compound  space group  case  functional  average volume per atom [Å³/atom]  experiment
monoclinic BaFe2Se2S2  Cm  -  DFT-r2SCAN  25  -
TlHgF2  I4/mmm  -  r2SCAN+rVV10  19  -
monoclinic ScTaO4  Pc  -  DFT-r2SCAN  11  -
Tl4InBr5  R-3m  -  r2SCAN+rVV10  31  -
trigonal Ag2BaS2  P-3m1  -  DFT-r2SCAN  24  volume = 23.97 Å³/atom (diffraction)
cubic AgRuO3  Fd-3m  -  DFT-r2SCAN  13  -
tetragonal KTl2PdCl5  P4/mmm  non-spin-polarized  r2SCAN+rVV10  28  -
tetragonal PuC  I4/mmm  -  DFT-r2SCAN  16  -
monoclinic BaNiSi2O6  C2/c  -  r2SCAN+U  12  -
orthorhombic CoFeGaO4  Imma  -  r2SCAN+U  10  -
triclinic ZnSi(OH)6  P1  -  r2SCAN+rVV10  7  -
HgPtSe3  P-31c  -  r2SCAN+rVV10  23  -
NaCd2InTe4  I-42m  -  DFT-HSE06  37  -
cubic NiV2S4  Fd-3m  -  DFT-PBEsol  15  -
orthorhombic TaRh2  Pnma  -  DFT-r2SCAN  15  -
defect pyrochlore NaSbO3  -  -  DFT-PBE  14  volume = 13.27 Å³/atom (diffraction)
orthorhombic MnHPO4·H2O  Ama2  -  r2SCAN+U+rVV10  10  -
hexagonal LiNbN2  P63/mmc  -  DFT-r2SCAN  11  -
tetragonal PdPtBr4  P42/m  -  r2SCAN+rVV10  28  -
tetragonal UTeSe  P4/nmm  -  DFT-PBE  26  -
rhombohedral GdCoF6  R-3  -  DFT-r2SCAN  14  -
orthorhombic CsTaB2O6  Pmn21  -  DFT-PBE  15  volume = 14.41 Å³/atom (diffraction)
triclinic MnHAsO3  P-1  -  r2SCAN+U  15  -
tetragonal CaAl2S4  I-4  -  HSEsol  22  -
fluorite-type CoF2  -  -  r2SCAN+U  10  CoF2 (P42/mnm): volume = 11.69 Å³/atom (diffraction)
V2SnC MAX phase  P63/mmc  -  DFT-r2SCAN  13  -
monoclinic K2Be3SiAs4  Cm  -  r2SCAN+rVV10  20  -
trigonal Li2EuSiO4  P3121  -  DFT-r2SCAN  11  -
LiFeRuO4  Cm  -  r2SCAN+U  10  -
RbU2O6  P4/nmm  -  DFT-r2SCAN  17  -
orthorhombic LiCu(BF4)F2  Ama2  -  DFT-r2SCAN  15  -
tetragonal TlCaF5  P4/mmm  -  optB86b-vdW  12  -